Relaxed structures from a DFT study of Li on B's site in BN (F-43m)

They can include metastable forms and reference structures, such as a clean host or a free molecule. Learned potentials proposed many of the starting structures, and made any amorphous part.

A periodic cell (B63LiN64, charge -2), relaxed in r2SCAN with forces of up to 0.14 eV/Å left:
128
Lattice="-7.2194 0 7.2194 0 7.2194 7.2194 -7.2194 7.2194 0" pbc="T T T"
Li -7.219 7.22 0.005
N -2.706 2.705 2.704
N -4.513 4.513 2.705
N -6.32 6.319 2.707
N -8.118 8.118 2.706
B -3.609 3.609 3.609
B -5.421 5.421 3.604
B -7.219 7.219 3.599
B -9.017 9.017 3.604
N -4.513 2.706 4.512
N -6.317 4.512 4.512
N -2.706 4.513 4.512
N -8.122 6.316 4.513
N -4.512 6.316 4.512
N -9.926 8.121 4.512
N -6.316 8.122 4.512
N -8.122 9.925 4.511
B -5.421 3.603 5.421
B -7.221 5.411 5.413
B -3.604 5.42 5.422
B -9.026 7.217 5.413
B -5.412 7.22 5.413
B -10.835 9.017 5.421
B -7.217 9.026 5.413
B -9.018 10.834 5.422
N -6.319 2.707 6.319
N -8.122 4.513 6.316
N -4.513 4.512 6.316
N -9.926 6.316 6.316
N -6.318 6.317 6.317
N -2.708 6.319 6.319
N -11.73 8.119 6.319
N -8.121 8.121 6.316
N -4.513 8.121 6.315
N -9.926 9.925 6.317
N -6.316 9.925 6.316
N -8.12 11.73 6.319
B -7.219 3.598 7.22
B -9.026 5.412 7.218
B -5.412 5.412 7.222
B -10.84 7.219 7.22
B -7.219 7.219 7.22
B -3.599 7.218 7.22
B -9.026 9.026 7.222
B -5.412 9.026 7.218
B -10.829 10.828 7.229
B -7.22 10.84 7.22
B -12.641 9.016 7.252
B -9.017 12.641 7.252
N -8.118 2.707 8.117
N -9.926 4.512 8.12
N -6.316 4.513 8.122
N -11.731 6.32 8.118
N -8.121 6.317 8.121
N -4.513 6.315 8.122
N -9.926 8.123 8.122
N -6.317 8.121 8.12
N -2.708 8.117 8.117
N -11.713 9.944 8.122
N -8.123 9.925 8.122
N -4.513 9.926 8.121
N -9.945 11.712 8.122
N -6.321 11.73 8.118
N -13.436 8.221 8.219
N -8.221 13.437 8.219
B -9.017 3.603 9.017
B -10.835 5.421 9.018
B -7.217 5.412 9.027
B -9.026 7.221 9.027
B -5.412 7.217 9.027
B -12.642 7.251 9.016
B -14.405 9.015 9.016
B -10.831 9.028 9.03
B -7.221 9.026 9.027
B -3.604 9.016 9.018
B -12.63 10.826 9.029
B -9.028 10.831 9.029
B -5.421 10.835 9.018
B -10.827 12.629 9.029
B -7.252 12.642 9.016
B -9.016 14.405 9.016
N -8.121 4.512 9.925
N -9.926 6.317 9.925
N -6.316 6.316 9.925
N -11.713 8.122 9.944
N -8.123 8.122 9.925
N -4.513 8.121 9.925
N -13.535 9.944 9.944
N -9.927 9.927 9.927
N -6.317 9.926 9.925
N -11.731 11.73 9.927
N -8.122 11.713 9.944
N -9.945 13.535 9.944
B -9.018 5.42 10.835
B -10.829 7.228 10.83
B -7.219 7.219 10.841
B -12.63 9.028 10.828
B -9.028 9.027 10.833
B -5.421 9.017 10.835
B -14.429 10.828 10.83
B -10.829 10.828 10.831
B -7.229 10.829 10.83
B -12.63 12.629 10.833
B -9.028 12.629 10.828
B -10.829 14.429 10.83
N -8.119 6.319 11.729
N -9.944 8.122 11.713
N -6.32 8.118 11.729
N -11.731 9.927 11.731
N -8.122 9.944 11.713
N -13.536 11.713 11.713
N -9.927 11.73 11.731
N -11.713 13.535 11.713
B -9.015 7.251 12.643
B -10.826 9.027 12.631
B -7.251 9.015 12.643
B -12.63 10.831 12.631
B -9.028 10.826 12.631
B -14.407 12.643 12.644
B -10.832 12.629 12.631
B -12.642 14.406 12.643
N -8.219 8.219 13.436
N -13.438 13.438 13.436
N -9.944 9.944 13.535
N -11.714 11.713 13.535
B -9.015 9.014 14.406
B -10.829 10.828 14.43
B -12.644 12.643 14.407

A periodic cell (B63LiN64, net moment 2 μB), relaxed in r2SCAN with forces of up to 0.13 eV/Å left:
128
Lattice="-7.2194 0 7.2194 0 7.2194 7.2194 -7.2194 7.2194 0" pbc="T T T"
B -3.61 3.609 0.001
B -1.805 3.609 1.804
B -3.611 5.415 1.805
N -2.707 2.706 2.706
N -4.512 4.511 2.707
N -6.318 6.317 2.708
N -8.12 8.121 2.707
B -3.611 0.004 3.61
B -1.805 1.805 3.61
B -7.216 3.608 3.611
B -3.61 3.609 3.61
B -0.003 3.61 3.611
B -9.025 5.412 3.612
B -5.414 5.413 3.61
B -1.802 5.416 3.613
B -7.219 7.219 3.607
B -3.609 7.214 3.611
B -5.413 9.025 3.613
N -4.513 2.706 4.513
N -6.316 4.512 4.512
N -2.707 4.512 4.513
N -8.122 6.316 4.511
N -4.511 6.316 4.512
N -9.927 8.122 4.512
N -6.316 8.121 4.511
N -8.123 9.926 4.512
B -3.612 1.803 5.415
B -9.027 3.611 5.414
B -5.416 3.607 5.415
B -1.804 3.61 5.415
B -10.827 5.412 5.414
B -7.219 5.413 5.415
B -3.608 5.415 5.416
B -9.025 7.219 5.415
B -5.414 7.218 5.415
B -7.22 9.024 5.415
B -3.612 9.025 5.414
B -5.412 10.826 5.414
N -6.319 2.708 6.318
N -8.122 4.512 6.316
N -4.512 4.512 6.316
N -9.926 6.316 6.316
N -6.317 6.317 6.316
N -2.707 6.318 6.318
N -11.732 8.119 6.319
N -8.122 8.121 6.316
N -4.512 8.121 6.316
N -9.927 9.925 6.316
N -6.316 9.925 6.316
N -8.12 11.729 6.318
B -5.414 1.806 7.219
B -7.22 3.607 7.221
B -3.609 3.609 7.209
B -9.025 5.414 7.221
B -5.414 5.414 7.22
B -1.805 5.413 7.219
B -10.832 7.218 7.22
B -7.219 7.219 7.22
B -3.607 7.219 7.22
B -9.024 9.023 7.22
B -5.414 9.024 7.221
B -7.219 10.83 7.22
N -8.12 2.71 8.12
N -9.926 4.513 8.122
N -6.316 4.513 8.122
N -11.729 6.318 8.12
N -8.121 6.317 8.121
N -4.513 6.316 8.121
N -9.926 8.122 8.121
N -6.317 8.12 8.122
N -2.709 8.12 8.12
N -11.715 9.942 8.129
N -8.122 9.925 8.122
N -4.513 9.925 8.123
N -9.942 11.715 8.129
N -6.318 11.727 8.12
N -13.421 8.239 8.243
N -8.236 13.42 8.24
B -5.415 3.614 9.026
B -7.22 5.415 9.026
B -3.614 5.414 9.025
B -12.63 7.221 9.026
B -9.024 7.219 9.026
B -5.415 7.219 9.026
B -1.809 7.216 9.025
B -14.433 9.03 9.027
B -10.824 9.024 9.026
B -7.219 9.023 9.026
B -3.609 9.023 9.024
B -9.024 10.824 9.026
B -5.415 10.828 9.024
B -7.224 12.627 9.026
N -8.122 4.512 9.927
N -9.925 6.316 9.927
N -6.316 6.316 9.927
N -11.715 8.127 9.942
N -8.122 8.122 9.926
N -4.513 8.121 9.927
N -13.531 9.943 9.943
N -9.927 9.927 9.927
N -6.317 9.925 9.927
N -11.731 11.73 9.927
N -8.126 11.714 9.942
N -9.943 13.53 9.942
B -5.414 5.413 10.827
B -7.22 7.219 10.834
B -9.025 9.025 10.828
B -5.417 9.021 10.833
B -10.829 10.828 10.829
N -8.119 6.319 11.733
N -9.943 8.126 11.715
N -6.32 8.119 11.733
N -11.731 9.927 11.73
N -8.126 9.944 11.714
N -13.532 11.713 11.714
N -9.927 11.731 11.73
N -11.715 13.53 11.715
B -9.024 7.233 12.634
B -7.237 9.026 12.632
B -14.422 12.63 12.633
B -12.634 14.424 12.634
N -8.237 8.238 13.433
N -13.421 13.417 13.433
N -9.946 9.946 13.534
N -11.712 11.711 13.534
Li -7.214 7.223 14.405
B -9.031 9.031 14.421
B -12.628 12.626 14.421

A periodic cell (B63LiN64, charge +2, net moment 2 μB), relaxed in r2SCAN with forces of up to 0.11 eV/Å left:
128
Lattice="-7.2194 0 7.2194 0 7.2194 7.2194 -7.2194 7.2194 0" pbc="T T T"
B -1.821 1.82 0.006
B -3.609 3.609 0.008
B -5.398 5.398 0.006
B -3.611 1.806 1.807
B -5.413 3.608 1.807
B -1.806 3.61 1.807
B -3.608 5.413 1.807
N -2.707 2.707 2.709
N -4.512 4.513 2.708
N -6.318 6.318 2.711
N -8.121 8.119 2.712
B -3.608 0.012 3.611
B -5.411 1.808 3.607
B -1.807 1.807 3.61
B -7.207 3.612 3.61
B -3.61 3.609 3.608
B -0.012 3.607 3.61
B -9.024 5.414 3.613
B -5.413 5.412 3.611
B -1.808 5.41 3.608
B -7.219 7.218 3.608
B -3.611 7.206 3.611
B -5.415 9.024 3.613
N -4.512 2.706 4.514
N -6.316 4.511 4.515
N -2.707 4.511 4.514
N -8.123 6.316 4.514
N -4.511 6.315 4.515
N -9.927 8.123 4.515
N -6.316 8.122 4.514
N -8.123 9.927 4.515
B -5.398 0.012 5.401
B -7.209 1.822 5.4
B -3.608 1.808 5.412
B -9.027 3.618 5.415
B -5.411 3.611 5.412
B -1.807 3.608 5.412
B -10.82 5.412 5.415
B -7.218 5.415 5.414
B -3.611 5.41 5.412
B -0.011 5.397 5.399
B -9.023 7.22 5.415
B -5.415 7.218 5.415
B -1.821 7.206 5.402
B -7.22 9.023 5.415
B -3.619 9.026 5.414
B -5.412 10.82 5.414
N -6.317 2.708 6.321
N -8.122 4.512 6.319
N -4.511 4.51 6.319
N -9.927 6.316 6.319
N -6.316 6.316 6.319
N -2.708 6.316 6.322
N -11.731 8.121 6.322
N -8.122 8.122 6.319
N -4.512 8.121 6.32
N -9.927 9.927 6.319
N -6.316 9.926 6.319
N -8.121 11.73 6.321
B -5.415 1.804 7.213
B -7.22 3.613 7.221
B -3.609 3.609 7.201
B -9.024 5.414 7.221
B -5.415 5.415 7.219
B -1.803 5.414 7.213
B -10.826 7.218 7.221
B -7.22 7.219 7.219
B -3.613 7.218 7.221
B -9.024 9.023 7.219
B -5.415 9.023 7.221
B -7.219 10.826 7.221
N -8.119 2.707 8.122
N -9.927 4.511 8.126
N -6.315 4.511 8.125
N -11.732 6.319 8.123
N -8.122 6.316 8.125
N -4.512 6.315 8.126
N -9.927 8.122 8.125
N -6.317 8.122 8.125
N -2.708 8.118 8.123
N -11.717 9.941 8.138
N -8.123 9.926 8.125
N -4.512 9.927 8.126
N -9.941 11.716 8.137
N -6.319 11.731 8.123
N -13.431 8.229 8.234
N -8.227 13.429 8.233
B -5.417 3.613 9.024
B -7.221 5.414 9.023
B -3.614 5.416 9.024
B -12.633 7.221 9.025
B -9.024 7.217 9.024
B -5.415 7.221 9.024
B -14.436 9.025 9.026
B -10.825 9.021 9.023
B -7.218 9.023 9.024
B -9.021 10.824 9.023
B -7.223 12.631 9.025
B -9.024 14.436 9.024
N -8.122 4.512 9.931
N -9.926 6.317 9.931
N -6.316 6.315 9.929
N -11.713 8.13 9.949
N -8.123 8.122 9.93
N -4.512 8.121 9.931
N -13.529 9.944 9.949
N -9.927 9.928 9.93
N -6.317 9.926 9.931
N -11.731 11.73 9.93
N -8.13 11.713 9.949
N -9.944 13.528 9.948
B -5.413 5.413 10.82
B -7.219 7.219 10.823
B -9.025 9.025 10.82
B -10.829 10.829 10.825
N -8.119 6.32 11.734
N -9.941 8.135 11.721
N -6.32 8.118 11.735
N -11.729 9.928 11.733
N -8.134 9.941 11.72
N -13.524 11.716 11.721
N -9.928 11.729 11.733
N -11.717 13.522 11.721
N -8.267 8.267 13.397
N -13.391 13.389 13.396
N -9.944 9.943 13.532
N -11.714 11.713 13.531
Li -7.218 7.22 14.366

A periodic cell (B63LiN64, charge -1, net moment 1 μB), relaxed in r2SCAN with forces of up to 0.18 eV/Å left:
128
Lattice="-7.2194 0 7.2194 0 7.2194 7.2194 -7.2194 7.2194 0" pbc="T T T"
N -2.706 2.707 2.707
N -4.512 4.512 2.706
N -6.317 6.319 2.712
N -8.12 8.121 2.712
B -3.608 3.611 3.612
B -5.414 5.415 3.611
B -7.22 7.219 3.61
B -9.022 9.025 3.612
N -4.511 2.705 4.513
N -6.316 4.512 4.513
N -2.705 4.515 4.514
N -8.123 6.316 4.515
N -4.509 6.316 4.513
N -9.926 8.121 4.512
N -6.315 8.122 4.513
N -8.12 9.929 4.513
B -5.418 3.604 5.417
B -7.219 5.412 5.417
B -3.602 5.421 5.421
B -9.027 7.219 5.418
B -5.409 7.22 5.416
B -10.834 9.016 5.42
B -7.218 9.027 5.415
B -9.019 10.835 5.42
N -6.321 2.707 6.316
N -8.122 4.511 6.316
N -4.511 4.511 6.317
N -9.926 6.315 6.317
N -6.315 6.317 6.316
N -2.702 6.322 6.321
N -11.735 8.115 6.319
N -8.12 8.122 6.317
N -4.511 8.123 6.316
N -9.928 9.927 6.317
N -6.316 9.926 6.315
N -8.116 11.732 6.318
B -5.425 1.796 7.219
B -7.218 3.603 7.221
B -3.607 3.611 7.217
B -9.024 5.412 7.221
B -5.41 5.416 7.222
B -10.836 7.219 7.221
B -7.218 7.218 7.221
B -3.6 7.222 7.221
B -9.025 9.025 7.221
B -5.411 9.028 7.22
B -7.216 10.837 7.221
B -9.008 12.645 7.226
N -8.12 2.708 8.118
N -9.926 4.511 8.12
N -6.314 4.514 8.12
N -11.731 6.318 8.118
N -8.12 6.317 8.121
N -4.51 6.318 8.124
N -9.924 8.122 8.122
N -6.316 8.123 8.119
N -2.706 8.12 8.12
N -11.719 9.94 8.129
N -8.121 9.926 8.12
N -4.51 9.927 8.121
N -9.935 11.719 8.13
N -6.317 11.732 8.119
N -13.428 8.233 8.247
N -8.224 13.43 8.251
B -9.02 3.607 9.021
B -5.413 3.615 9.029
B -10.831 5.417 9.02
B -7.217 5.414 9.028
B -12.631 7.228 9.027
B -9.024 7.219 9.029
B -5.413 7.221 9.027
B -14.429 9.03 9.029
B -10.825 9.024 9.027
B -7.218 9.026 9.027
B -3.606 9.021 9.02
B -9.023 10.824 9.03
B -5.418 10.831 9.02
B -10.83 12.633 9.029
B -7.232 12.627 9.03
B -9.026 14.425 9.029
N -8.121 4.513 9.926
N -9.926 6.316 9.927
N -6.314 6.317 9.924
N -11.716 8.127 9.943
N -8.121 8.124 9.923
N -4.51 8.121 9.926
N -13.53 9.943 9.944
N -9.927 9.925 9.926
N -6.316 9.927 9.927
N -11.729 11.732 9.926
N -8.125 11.714 9.945
N -9.942 13.533 9.944
B -9.016 5.422 10.836
B -10.826 7.224 10.832
B -7.218 7.22 10.837
B -12.629 9.028 10.836
B -9.025 9.026 10.831
B -5.419 9.018 10.834
B -14.432 10.832 10.831
B -10.828 10.829 10.829
B -7.225 10.827 10.831
B -12.632 12.631 10.831
B -9.028 12.629 10.834
B -10.83 14.433 10.832
N -8.116 6.321 11.731
N -9.942 8.124 11.713
N -6.319 8.119 11.728
N -11.729 9.928 11.731
N -8.122 9.946 11.712
N -13.534 11.714 11.713
N -9.927 11.73 11.73
N -11.713 13.534 11.711
B -9.012 7.253 12.639
B -10.825 9.028 12.632
B -7.254 9.015 12.634
B -12.629 10.831 12.632
B -9.027 10.826 12.631
B -14.402 12.644 12.639
B -10.83 12.63 12.631
B -12.643 14.402 12.635
N -8.213 8.221 13.444
N -13.439 13.442 13.445
N -9.942 9.945 13.535
N -11.711 11.713 13.535
Li -7.228 7.209 14.413
B -9.018 9.018 14.403
B -10.828 10.828 14.428
B -12.639 12.638 14.401

A periodic cell (B63LiN64, charge +1, net moment 3 μB), relaxed in r2SCAN with forces of up to 0.11 eV/Å left:
128
Lattice="-7.2194 0 7.2194 0 7.2194 7.2194 -7.2194 7.2194 0" pbc="T T T"
B -1.82 1.819 0.005
B -3.61 3.609 0.009
B -5.398 5.399 0.004
B -3.611 1.806 1.808
B -5.413 3.608 1.807
B -1.806 3.61 1.808
B -7.221 5.41 1.812
B -3.608 5.412 1.808
B -9.028 7.217 1.812
B -5.411 7.221 1.812
B -7.217 9.028 1.812
N -2.706 2.706 2.707
N -4.513 4.512 2.707
N -6.318 6.319 2.708
N -8.12 8.119 2.708
B -3.608 0.009 3.612
B -5.412 1.807 3.61
B -1.806 1.805 3.612
B -7.21 3.612 3.61
B -3.61 3.609 3.609
B -0.01 3.606 3.61
B -9.025 5.414 3.616
B -5.414 5.413 3.611
B -1.807 5.412 3.61
B -7.219 7.219 3.612
B -3.611 7.208 3.612
B -5.414 9.024 3.616
N -4.512 2.707 4.513
N -6.316 4.511 4.512
N -2.707 4.511 4.513
N -8.123 6.315 4.512
N -4.512 6.316 4.513
N -9.927 8.122 4.513
N -6.316 8.122 4.511
N -8.122 9.926 4.512
B -5.4 0.008 5.405
B -7.212 1.82 5.404
B -3.608 1.807 5.415
B -9.027 3.617 5.415
B -5.412 3.611 5.415
B -1.806 3.607 5.414
B -10.82 5.412 5.416
B -7.219 5.415 5.416
B -3.611 5.412 5.414
B -0.007 5.398 5.404
B -9.023 7.219 5.416
B -5.415 7.219 5.417
B -1.819 7.21 5.405
B -7.22 9.022 5.416
B -3.619 9.026 5.416
B -5.411 10.82 5.415
N -6.319 2.708 6.319
N -8.123 4.511 6.316
N -4.511 4.511 6.316
N -9.926 6.316 6.317
N -6.316 6.316 6.317
N -2.709 6.317 6.32
N -11.73 8.12 6.32
N -8.122 8.121 6.317
N -4.512 8.122 6.317
N -9.927 9.927 6.316
N -6.316 9.926 6.316
N -8.119 11.73 6.319
B -5.411 1.809 7.221
B -7.221 3.612 7.222
B -3.61 3.609 7.211
B -9.023 5.414 7.223
B -5.415 5.414 7.22
B -10.826 7.218 7.223
B -7.219 7.218 7.22
B -3.613 7.219 7.223
B -9.024 9.023 7.22
B -5.415 9.024 7.223
B -7.218 10.825 7.223
B -9.027 12.628 7.221
N -8.121 2.707 8.12
N -9.927 4.511 8.123
N -6.317 4.512 8.123
N -11.731 6.318 8.121
N -8.122 6.317 8.122
N -4.513 6.316 8.123
N -9.925 8.121 8.123
N -6.317 8.121 8.122
N -2.708 8.119 8.12
N -11.718 9.94 8.131
N -8.122 9.925 8.122
N -4.511 9.926 8.123
N -9.94 11.717 8.131
N -6.317 11.731 8.12
N -13.428 8.232 8.234
N -8.23 13.425 8.234
B -5.415 3.614 9.026
B -7.222 5.414 9.025
B -3.615 5.414 9.026
B -9.024 7.217 9.026
B -5.415 7.221 9.026
B -10.824 9.023 9.026
B -7.217 9.024 9.025
B -9.023 10.823 9.026
N -8.123 4.511 9.929
N -9.927 6.316 9.929
N -6.316 6.315 9.927
N -11.715 8.129 9.943
N -8.122 8.122 9.927
N -4.512 8.121 9.929
N -13.529 9.941 9.943
N -9.927 9.927 9.926
N -6.316 9.926 9.929
N -11.732 11.73 9.927
N -8.129 11.716 9.943
N -9.942 13.528 9.942
B -5.413 5.413 10.822
B -7.219 7.219 10.826
B -9.025 9.025 10.822
B -10.829 10.829 10.828
N -8.118 6.319 11.734
N -9.943 8.134 11.717
N -6.32 8.119 11.733
N -11.729 9.928 11.729
N -8.133 9.943 11.716
N -13.524 11.714 11.716
N -9.928 11.729 11.73
N -11.715 13.524 11.717
N -8.262 8.262 13.4
N -13.396 13.394 13.4
N -9.945 9.944 13.529
N -11.713 11.713 13.529
Li -7.219 7.219 14.385

A periodic cell (B139LiN140, charge -2), relaxed in r2SCAN:
280
Lattice="0 -10.829 -7.2194 10.829 7.2194 0 7.2194 0 10.829" pbc="T T T"
N 2.736 -8.096 -6.312
N 1.004 -9.825 -6.215
N 9.824 -4.613 -6.216
B 3.611 -9.02 -5.407
B 1.813 -7.218 -5.41
B 5.415 -7.22 -5.41
B 7.22 -5.419 -5.408
B 9.033 -3.644 -5.424
B 10.864 -1.812 -5.423
N 2.733 -9.922 -4.483
N 0.907 -8.093 -4.486
N 4.518 -8.12 -4.505
N 2.715 -6.311 -4.51
N 6.313 -6.32 -4.506
N 4.517 -4.511 -4.514
N 8.095 -4.515 -4.485
N 6.319 -2.707 -4.515
N 9.929 -2.709 -4.512
B 1.809 -9.016 -3.608
B 3.612 -7.217 -3.607
B 7.217 -7.222 -3.604
B 1.81 -5.414 -3.611
B 5.415 -5.415 -3.607
B 9.018 -5.42 -3.607
B 3.615 -3.612 -3.612
B 7.215 -3.614 -3.606
B 10.827 -3.608 -3.623
B 9.032 -1.812 -3.621
B 10.835 0.007 -3.605
N 2.71 -8.114 -2.701
N 6.318 -8.123 -2.703
N 4.513 -6.316 -2.706
N 8.118 -6.322 -2.699
N 2.714 -4.516 -2.711
N 6.312 -4.511 -2.701
N 9.924 -4.513 -2.705
N 4.52 -2.711 -2.713
N 8.121 -2.706 -2.705
N 11.729 -2.704 -2.708
N 6.319 -0.903 -2.71
N 9.925 -0.9 -2.706
N 8.121 0.901 -2.708
N 11.732 0.913 -2.7
B 3.609 -9.019 -1.804
B 5.414 -7.217 -1.804
B 3.612 -5.414 -1.805
B 7.217 -5.415 -1.805
B 10.826 -5.414 -1.807
B 1.811 -3.609 -1.809
B 5.414 -3.612 -1.805
B 9.024 -3.61 -1.809
B 12.63 -3.606 -1.812
B 3.612 -1.811 -1.81
B 7.22 -1.805 -1.807
B 10.829 -1.803 -1.811
B 5.412 -0.003 -1.804
B 9.024 0 -1.807
B 12.634 0.007 -1.804
B 7.221 1.806 -1.804
B 10.831 1.813 -1.801
N 1.004 -1.005 -1.003
N 4.509 -8.116 -0.907
N 8.123 -8.125 -0.9
N 2.706 -6.312 -0.902
N 6.318 -6.311 -0.908
N 9.926 -6.319 -0.901
N 4.518 -4.517 -0.901
N 8.122 -4.511 -0.901
N 11.73 -4.512 -0.902
N 2.735 -2.734 -0.906
N 6.318 -2.708 -0.902
N 9.925 -2.705 -0.902
N 13.528 -2.705 -0.911
N 4.515 -0.906 -0.903
N 8.121 -0.902 -0.901
N 11.727 -0.898 -0.904
N 6.317 0.901 -0.902
N 9.924 0.903 -0.902
N 8.12 2.705 -0.901
N 11.732 2.71 -0.901
N 9.929 4.511 -0.898
B 5.41 -9.018 0
B 3.608 -7.214 -0.002
B 7.215 -7.216 -0.004
B 5.415 -5.415 -0.002
B 9.024 -5.417 0.001
B 12.635 -5.413 0.001
B 3.613 -3.614 -0.004
B 7.219 -3.61 -0.001
B 10.829 -3.609 -0.003
B 14.433 -3.603 -0.007
B 1.796 -1.796 -0.034
B 5.411 -1.805 -0.001
B 9.024 -1.804 -0.001
B 12.632 -1.8 -0.006
Li 0 0 0.001
B 3.596 -0.002 0.001
B 7.216 0 0.001
B 10.827 0.005 -0.001
B 5.408 1.8 0.004
B 9.023 1.809 0.002
B 12.631 1.812 -0.001
B 7.213 3.604 0.006
B 10.828 3.625 0.002
B 9.032 5.423 0.035
N 6.314 -8.094 0.876
N 4.507 -6.309 0.899
N 8.123 -6.315 0.902
N 11.731 -6.318 0.902
N 2.704 -4.51 0.903
N 6.318 -4.511 0.902
N 9.927 -4.51 0.901
N 13.534 -4.511 0.901
N 4.514 -2.708 0.904
N 8.122 -2.707 0.903
N 11.73 -2.705 0.899
N 15.314 -2.702 0.874
N 2.708 -0.9 0.901
N 6.317 -0.904 0.905
N 9.925 -0.902 0.903
N 13.527 -0.896 0.896
N 4.512 0.9 0.906
N 8.119 0.901 0.905
N 11.727 0.906 0.902
N 6.309 2.699 0.905
N 9.922 2.706 0.906
N 8.094 4.485 0.908
N 11.726 4.513 0.901
B 7.185 -9.033 1.814
B 5.409 -7.217 1.798
B 9.017 -7.23 1.813
B 7.219 -5.418 1.805
B 10.829 -5.417 1.805
B 5.412 -3.609 1.804
B 9.025 -3.611 1.804
B 12.638 -3.607 1.804
B 16.253 -3.575 1.813
B 3.599 -1.797 1.798
B 7.218 -1.805 1.806
B 10.831 -1.804 1.804
B 14.438 -1.797 1.797
B 1.796 0.035 1.798
B 5.409 0 1.807
B 9.023 0.001 1.806
B 12.631 0.006 1.801
B 7.214 1.802 1.809
B 10.824 1.811 1.804
B 14.433 1.81 1.802
B 9.017 3.609 1.812
B 12.622 3.622 1.797
B 10.793 5.424 1.797
N 6.216 -9.825 2.605
N 8.12 -8.122 2.71
N 6.316 -6.314 2.704
N 9.93 -6.316 2.706
N 4.51 -4.51 2.707
N 8.124 -4.512 2.706
N 11.732 -4.511 2.704
N 15.34 -4.508 2.71
N 6.319 -2.708 2.708
N 9.927 -2.707 2.706
N 13.535 -2.704 2.702
N 4.513 -0.904 2.71
N 8.122 -0.903 2.708
N 11.73 -0.901 2.705
N 15.315 -0.874 2.701
N 6.316 0.898 2.712
N 9.924 0.901 2.709
N 13.526 0.912 2.706
N 8.116 2.699 2.714
N 11.726 2.708 2.709
N 9.92 4.486 2.736
N 13.532 4.515 2.705
N 11.727 6.321 2.709
B 9.017 -9.033 3.645
B 7.221 -7.233 3.608
B 10.837 -7.215 3.616
B 5.415 -5.417 3.607
B 9.026 -5.42 3.61
B 12.642 -5.411 3.611
B 7.22 -3.613 3.609
B 10.834 -3.611 3.608
B 14.454 -3.608 3.608
B 5.412 -1.805 3.609
B 9.025 -1.806 3.611
B 12.64 -1.805 3.605
B 16.254 -1.813 3.573
B 3.614 0.006 3.617
B 7.218 -0.002 3.615
B 10.829 0 3.61
B 14.434 0.007 3.601
B 5.415 1.805 3.617
B 9.021 1.802 3.615
B 12.628 1.81 3.607
B 10.82 3.605 3.616
B 14.434 3.614 3.606
B 12.625 5.424 3.601
N 8.125 -6.317 4.51
N 11.742 -6.31 4.513
N 6.317 -4.512 4.511
N 9.931 -4.513 4.508
N 13.539 -4.511 4.512
N 4.511 -2.708 4.511
N 8.124 -2.711 4.51
N 11.735 -2.707 4.507
N 15.342 -2.709 4.506
N 6.318 -0.906 4.513
N 9.929 -0.904 4.511
N 13.537 -0.901 4.507
N 17.15 -0.9 4.507
N 4.519 0.903 4.522
N 8.122 0.898 4.515
N 11.731 0.902 4.512
N 15.341 0.906 4.51
N 9.925 2.697 4.522
N 13.535 2.709 4.512
N 11.729 4.512 4.516
N 13.536 6.317 4.515
B 7.223 -5.421 5.41
B 10.836 -5.414 5.415
B 5.416 -3.608 5.416
B 9.029 -3.615 5.412
B 12.642 -3.611 5.412
B 7.222 -1.806 5.418
B 10.835 -1.808 5.412
B 14.451 -1.813 5.403
B 5.418 0.002 5.423
B 9.024 -0.005 5.421
B 12.64 -0.003 5.409
B 16.253 -0.009 5.405
B 7.218 1.802 5.422
B 10.826 1.799 5.42
B 14.441 1.804 5.413
B 9.021 3.604 5.42
B 12.633 3.612 5.414
B 14.438 5.417 5.415
N 8.124 -4.52 6.308
N 6.318 -2.709 6.314
N 9.933 -2.713 6.308
N 8.125 -0.908 6.316
N 11.741 -0.904 6.307
N 15.344 -0.904 6.312
N 6.318 0.903 6.319
N 9.928 0.897 6.318
N 13.538 0.903 6.316
N 17.146 0.905 6.317
N 11.732 2.706 6.318
N 15.341 2.709 6.317
N 13.537 4.512 6.319
N 15.341 6.317 6.316
B 7.226 -3.616 7.214
B 9.032 -1.813 7.218
B 12.639 -1.808 7.213
B 7.221 -0.001 7.235
B 10.836 -0.009 7.215
B 14.443 -0.004 7.214
B 9.016 1.793 7.232
B 12.633 1.804 7.222
B 16.246 1.805 7.219
B 10.825 3.604 7.224
B 14.443 3.614 7.224
B 16.252 5.423 7.229
N 8.127 -2.735 8.094
N 6.321 -0.9 8.121
N 9.955 -0.909 8.095
N 8.12 0.897 8.123
N 11.735 0.9 8.121
N 9.925 2.702 8.125
N 13.538 2.708 8.122
N 17.146 2.706 8.121
N 15.345 4.515 8.125
B 7.254 -1.797 9.033
B 9.016 -0.037 9.034
B 10.82 1.795 9.034
B 12.634 3.609 9.026
B 16.252 3.62 9.033
B 14.449 5.423 9.033
N 9.929 0.898 9.931
N 11.734 2.707 9.927
N 13.535 4.512 9.926
